We ran PET-MAD-S 1.6 (machine-learned potential) on NaRhS2 in R-3m and found that its volume is 17.6 A^3/atom.
When InTlS2 in I4/mcm is calculated with PET-OMAD-S (machine-learned potential), the E_form is -0.15 eV atom⁻¹.
We ran vdW-DF3-opt2 on SnCd3SeTe3 in R3m and found that its electronic DOS in a window of about ±0.2 eV centered on the Fermi energy is 0.163 states/eV per atom.
When Ti2PdIn in P4/mmm is calculated with HSE06, the calculated band gap Eg is 0.00 eV.
When InAlPSb in Pmm2 (same cell size and shape as InAlAsSb) is calculated with PBEsol (remark: without LO-TO splitting), the ω_max(Γ) is 354 cm-1.
When Ba2Rh2Si5Ge in Amm2 is calculated with MACE-MPA-0 (machine-learned potential), the volume is 20.2 A^3/atom.
We ran PBEsol on caesium nitrite in Cm and found that its E_form is -1.03 eV atom⁻¹. In experiments on CsNO2 (cubic, Pm-3m), the formation enthalpy is -369.4 kJ/mol (298 K).
We ran HSE06 on Zr4TeS3 in Pmm2 (remark: doubtful: the cell and its end members may not have kept one structure) and found that its ΔE_mix vs. Pnma ZrTe and Pnma ZrS is 90.15 meV per atom.
We ran SevenNet-0 (machine-learned potential) on Mg5HgSe4Te2 in P3m1 and found that its bulk modulus K is 41 GPa.
We ran HSE06 on ScCu3 in P63/mmc and found that its electronic DOS in a window of about ±0.2 eV centered on the Fermi energy is 0.448 states/eV per atom.
When Ac4N2Te3 in C2/m is calculated with PBEsol, the volume is 30.6 A^3/atom.
When CoSnSi in F-43m is calculated with LDA, the E_form is -0.22 eV atom⁻¹.
We ran PBEsol on Ba2CaMgN8 in C2 and found that its volume is 15.5 A^3/atom.
We ran HSE06 on LaHfP2 in R-3m (remark: without LO-TO splitting) and found that its ω_max(Γ) is 340 cm-1.
We ran r²SCAN on HfSeTe in F-43m and found that its volume is 29.3 A^3/atom.
When CaAuAgGe2 in I-4m2 is calculated with PBEsol, the bulk modulus K is 82 GPa.
We ran optB88-vdW on GaAl3AsSb3 in P3m1 (-1.2% uniaxial deformation along [0001]) and found that its volume is 28.9 A^3/atom.
We ran B1WC on HgGaBr4 in P-1 (4.5 GPa) and found that its calculated smallest valence-to-conduction band gap at the same k-point is 3.387 eV.
When Rb2TiF6 in Fm-3m is calculated with HSE06, the E_form is -3.40 eV atom⁻¹.
We ran LDA on BaYAuTe3 in P21/m (remark: doubtful: it includes the strain energy of another functional's geometry) and found that its E_form is -1.25 eV atom⁻¹.
When Hf5Zn in P-62m is calculated with r²SCAN, the volume is 21.0 A^3/atom.
We ran PBEsol on Sr2PdPt in R3m and found that its calculated band gap Eg is 0.00 eV.
We ran r²SCAN on WCuPtNi in I-4m2 and found that its ab-plane electron-phonon resistivity at 300 K is 22.64 μΩ·cm, its ρph(300 K) along c is 106.8 μΩ·cm, its electron-phonon coupling strength λ is 0.379 and its electron mean free path (EMFP) at 300 K is 4.045 nm.
When Mg3Al2O6 in R3m is calculated with PBEsol, the volume is 10.5 A^3/atom.
We ran vdW-DF3-opt2 on strontium metavanadate in C2/m (remark: doubtful: it relaxed to a cell whose proportions differ from the given one's by over 8%) and found that its volume is 14.9 A^3/atom. Experimentally, SrV2O6 (Pnma) has a volume of 12.49 Å³/atom (diffraction).
We ran PBEsol on LaScCuSi2 in I-4m2 (remark: without LO-TO splitting) and found that its ω_max(Γ) is 386 cm-1.
When Ga2Al2N3As in P3m1 (under biaxial strain of +1% in the (0001) plane) is calculated with LAK, the calculated band gap Eg is 0.00 eV.
We ran LDA on CuAg2C3N3S3 in Cm and found that its volume is 18.9 A^3/atom.
When Ta2Mo2CN in Pm is calculated with PBEsol+DMFT, the calculated band gap Eg is 0.00 eV.
When Ba2AgAs in R-3m is calculated with TPSSh, the volume is 40.6 A^3/atom.
We ran LDA on Pt4Si in I4/m and found that its electronic DOS in a window of about ±0.2 eV centered on the Fermi energy is 0.830 states/eV per atom.
We ran LDA on Ag2CuMg in Pmm2 and found that its E_form is -0.06 eV atom⁻¹.